Experimentally, unstrained Fe (Im-3m) has a band gap of 0 eV (a metal, no gap). At the PBE level, ferrite (Fe) (under biaxial strain of +2% in the (001) plane) shows a calculated band-gap energy of 0.00 eV. At the PBE0 level, CdSc4Te7 [P-3m1] shows a calculated lowest direct bandgap of 2.635 eV.